First-principles data

With DFT (r2SCAN), we obtain for Hg2ZnCdSTe3 (Amm2, orthorhombic) (-2.4% (001) biaxial strain, out-of-plane dimension fixed) (remark: without LO-TO splitting) a highest-frequency Γ mode without LO–TO splitting of 252 cm^-1. Calculations on MoWV2 (Fm-3m, cubic) (at 6 GPa) with DFT (r2SCAN) (remark: without LO-TO splitting) yield a highest-frequency Γ mode without LO–TO splitting of 305 cm^-1. With DFT-PBEsol, we obtain for IrTa8 (I4/mmm, tetragonal) (in the unit cell of V8Ir) (remark: without LO-TO splitting) a highest-frequency Γ mode without LO–TO splitting of 273 cm^-1. Calculations on KCsGe2F6 (Pm, monoclinic) with hybrid DFT (HSE06) (remark: without LO-TO splitting) yield a highest-frequency Γ mode without LO–TO splitting of 563 cm^-1. Calculations on 4H-SnS2 (P6_3mc, hexagonal) with PET-OMat-S+D3(BJ) (machine-learned potential) (remark: without LO-TO splitting) yield a highest-frequency Γ mode without LO–TO splitting of 358 cm^-1. Measurements on SnS2 (P-3m1) find a highest zone-centre phonon of 339 cm⁻¹ (single crystal, room-temperature far-infrared reflectivity). Calculations on Rb3FrBr4 (Cmmm, orthorhombic) with hybrid DFT (HSE06) (remark: without LO-TO splitting) yield a highest-frequency Γ mode without LO–TO splitting of 90 cm^-1. With hybrid DFT (HSE06), we obtain for Zn2Mg2Sr (C2/m, monoclinic) (remark: without LO-TO splitting) a highest-frequency Γ mode without LO–TO splitting of 237 cm^-1. Calculations on BiHgCsBr3Cl3 (P1, triclinic) with DFT (r2SCAN) (remark: without LO-TO splitting) yield a highest-frequency Γ mode without LO–TO splitting of 244 cm^-1. With hybrid DFT (HSE06), we obtain for AuScS2 (P3m1, trigonal) (remark: without LO-TO splitting) a highest-frequency Γ mode without LO–TO splitting of 383 cm^-1. With HSE12s, we obtain for Nb2TiN (P4/nmm, tetragonal) (in the unit cell of HfNb2N) (remark: without LO-TO splitting) a highest-frequency Γ mode without LO–TO splitting of 640 cm^-1. Calculations on Bi3Zn3MgCs (Pmm2, orthorhombic) with MACE-MPA-0 (machine-learned potential) (remark: without LO-TO splitting) yield a highest-frequency Γ mode without LO–TO splitting of 210 cm^-1. Calculations on Li2Cs2SSe (P4mm, tetragonal) with DFT-PBEsol (remark: without LO-TO splitting) yield a highest-frequency Γ mode without LO–TO splitting of 366 cm^-1.